{"compound": "USiO4", "space_group": "I41/amd", "method": "r²SCAN", "magnetic moment [Bohr magnetons per atom]": 0.3}
{"compound": "Fe9Co2Pd", "space_group": "P4/mmm", "method": "PBEsol", "magnetic moment [Bohr magnetons per atom]": 2.2}
{"compound": "CaMnAs", "space_group": "P4/nmm", "system": "P = 4.5 GPa", "method": "PBEsol+SOC", "magnetic moment [Bohr magnetons per atom]": 0.7}
{"compound": "VFePdNi", "space_group": "P2/m", "system": "cell parameters taken from MnFePdNi", "method": "PBEsol", "magnetic moment [Bohr magnetons per atom]": 0.6}
{"compound": "HfVSn2S8", "space_group": "P3m1", "system": "-0.5% (0001) biaxial strain", "method": "MVS", "magnetic moment [Bohr magnetons per atom]": 0.1}
{"compound": "Co4CuIn5", "space_group": "P4/mmm", "method": "PBEsol", "magnetic moment [Bohr magnetons per atom]": 0.1}
{"compound": "TmAuGe", "space_group": "P6_3mc", "method": "PBEsol+SOC", "magnetic moment [Bohr magnetons per atom]": 0.4}
{"compound": "Co8Pt", "space_group": "I4/mmm", "system": "on the lattice of Co8Ni", "method": "r2SCAN+rVV10", "magnetic moment [Bohr magnetons per atom]": 1.7}
{"compound": "FePd6Ir", "space_group": "P4/mmm", "method": "PBEsol", "remark": "doubtful", "magnetic moment [Bohr magnetons per atom]": 0.4}
{"compound": "Ba2IrZnO6", "space_group": "Fm-3m", "method": "PBEsol+SOC", "remark": "doubtful", "magnetic moment [Bohr magnetons per atom]": 0.2}
{"compound": "FeSi5", "space_group": "I4/mcm", "system": "cell parameters taken from FeGa5", "method": "PBEsol", "magnetic moment [Bohr magnetons per atom]": 0.2}
{"compound": "CaTiCl5", "space_group": "C2/c", "method": "r²SCAN", "magnetic moment [Bohr magnetons per atom]": 0.1}
{"compound": "Tl4MnSnF12", "space_group": "R-3m", "system": "+0.5% (0001) biaxial strain", "method": "r²SCAN", "magnetic moment [Bohr magnetons per atom]": 0.2}
{"compound": "VMnIrRh", "space_group": "Pmmm", "system": "+1.5% (001) biaxial strain", "method": "LDA", "magnetic moment [Bohr magnetons per atom]": 0.3}
{"compound": "CoRu2Sb", "space_group": "Fm-3m", "system": "+1% (111) biaxial strain", "method": "HSE06", "magnetic moment [Bohr magnetons per atom]": 0.6}
{"compound": "La2VNiO6", "space_group": "R-3", "system": "-0.5% (0001) biaxial strain", "method": "r²SCAN", "remark": "not the ground state", "magnetic moment [Bohr magnetons per atom]": 0.3}
{"compound": "Co2Fe2Ni3", "space_group": "Cm", "method": "BEEF-vdW", "magnetic moment [Bohr magnetons per atom]": 1.5}
{"compound": "Cs2MnCl5Br", "space_group": "I4mm", "system": "spiral order, spins rotating in 120° steps", "method": "PBEsol", "magnetic moment [Bohr magnetons per atom]": 0.0}
{"compound": "PuF3", "space_group": "P6_3/mmc", "method": "PBEsol", "magnetic moment [Bohr magnetons per atom]": 1.2}
{"compound": "HfZrV2Se8", "space_group": "P2/m", "system": "P = 2 GPa", "method": "rev-vdW-DF2", "magnetic moment [Bohr magnetons per atom]": 0.2}
{"compound": "FeCo2Ga", "space_group": "P4/mmm", "method": "LDA", "magnetic moment [Bohr magnetons per atom]": 1.2, "experiment": "FeCo2Ga (Fm-3m): saturation moment per atom = 1.292 μB"}
{"compound": "CoPtCuAl3", "space_group": "Pmm2", "method": "SCAN+rVV10", "magnetic moment [Bohr magnetons per atom]": 0.3}
{"compound": "Li3CeSb2", "space_group": "P-3m1", "system": "+1.2% shear strain between [11-20] and [1-100]", "method": "WC", "magnetic moment [Bohr magnetons per atom]": 0.2}
{"compound": "CsCl-type FeAl", "system": "+1% axial strain in the [110] direction", "method": "MS0", "remark": "doubtful: the cells may be in different spin or electronic states, so their differences needn't come from the stated change", "magnetic moment [Bohr magnetons per atom]": 0.4}
{"compound": "Fe3Sn", "space_group": "P6_3/mmc", "system": "cell parameters taken from Fe3Ga", "method": "PBEsol", "magnetic moment [Bohr magnetons per atom]": 1.5, "experiment": "Fe3Sn (P63/mmc): net moment = 1.7 μB/atom (at 2 K, by SQUID magnetometry, on a single crystal)"}
{"compound": "PbMoF6", "space_group": "Fm-3m", "method": "OFR2", "magnetic moment [Bohr magnetons per atom]": 0.2}
{"compound": "MnAgCuAl", "space_group": "F-43m", "system": "+2% (001) biaxial strain", "method": "r²SCAN", "magnetic moment [Bohr magnetons per atom]": 1.0}
{"compound": "Fe3N8", "space_group": "R-3m", "system": "up-up-down spin configuration", "method": "PBEsol+SOC", "magnetic moment [Bohr magnetons per atom]": 0.1}
{"compound": "C10H10FeN4O10", "space_group": "P-1", "system": "at 3 GPa", "method": "r²SCAN", "magnetic moment [Bohr magnetons per atom]": 0.1}
{"compound": "Fe5Pb", "space_group": "P4/mmm", "system": "ferromagnetic", "method": "WC", "magnetic moment [Bohr magnetons per atom]": 2.0}
{"compound": "TiV3S2Se4Te2", "space_group": "P3m1", "method": "LDA", "magnetic moment [Bohr magnetons per atom]": 0.2}
{"compound": "Mn5In", "space_group": "Cmmm", "system": "+1% axial strain in the [010] direction", "method": "r²SCAN", "remark": "doubtful: it relaxed to a cell whose proportions differ from the given one's by over 8%", "magnetic moment [Bohr magnetons per atom]": 3.1}